Simulation summary

At the learned potential, on a structure that it relaxed and DFT didn't level, the (301) surface of PtCu8 (space group I4/mmm) shows a ΔE_ads of H* (MLFF energy, MLFF-optimised geometry) of -0.34 eV, a ΔE_ads of CH3 (ML potential for both geometry optimisation and energy) of 0.64 eV and a ΔE_H* − ΔE_CH3* (ML potential, structure optimized with the same potential) of -0.98 eV.

At the HSE06+D3 level, Nb2(TeO6)(SeO3)2 (space group P-1) (no spin) shows an enthalpy of formation of -1.52 eV per atom.

According to DFT-PBE, Pa3Te (111) (space group Pm-3m) has a surface energy σ of 1.25 J m⁻².

According to VASP (PBE+U), Ga19In17N36:Ca (10 nm thick) has a trap energy E_T − E_V of 0.4879 eV, an electron capture barrier ΔE_b of 0.359 eV, a decimal logarithm of the non-radiative Shockley–Read–Hall lifetime of -5.28 s and a η_IQE(J = 1000 A/cm²) of 45.9 %.

At the DFT-PBE level, the F–Si–O–Si(NH)–Br dimer structure under −1% strain shows a combined strain and steric hindrance energy of 0.95 eV per dimer and an electron removal energy of 5.52 eV.

Measurements on HfNiSn (F-43m) find a volume of 18.76 Å³/atom (diffraction). At the DFT-r2SCAN level, half-Heusler hafnium nickel stannide shows a volume per atom of 18.7 Å3/atom.

At the r2SCAN+D4 level, baddeleyite-type niobium(V) oxynitride (space group P21/c) shows a magnetic moment of 0.00 Bohr magnetons per atom.

At the r2SCAN+rVV10 level, TlCaI3 (space group Pnma) shows a theoretical bandgap energy of 3.22 eV.